Computed values

When AgTlCs2Cl6 [Fm-3m, No. 225] is calculated with r²SCAN+rVV10, the volume is 29.0 Å³ per atom.
When Cs2TlBiF6 [R-3] is calculated with r²SCAN+rVV10, the volume is 22.5 Å³ per atom. As measured, Cs2TlBiF6 (Fm-3m) has a volume of 23.01 Å³/atom (diffraction).
We ran r2SCAN on antiperovskite InSc3N [Pm-3m, No. 221] and found that its volume is 17.7 Å³ per atom. Experiment gives InSc3N (Pm-3m) a volume of 17.60 Å³/atom (diffraction).
When BiTaO4 [Pnna] is calculated with r2SCAN, the volume is 13.9 Å³ per atom. Experimentally, it has a volume of 13.72 Å³/atom (diffraction).
When V2O5 [Fdd2] is calculated with r²SCAN+rVV10, the volume is 16.0 Å³ per atom. In the lab, V2O5 (Pmmn) shows a volume of 12.91 Å³/atom (diffraction).
When SnNaN [P63mc, No. 186] is calculated with r2SCAN, the volume is 17.6 Å³ per atom. In the lab, SnNaN (P63mc) shows a volume of 17.44 Å³/atom (220 K, diffraction).
We ran r²SCAN+rVV10 on AlZr2SiTe2 [P-4m2] and found that its volume is 21.4 Å³ per atom.
When CsNaN6 [R-3m, No. 166] is calculated with r2SCAN, the volume is 19.9 Å³ per atom.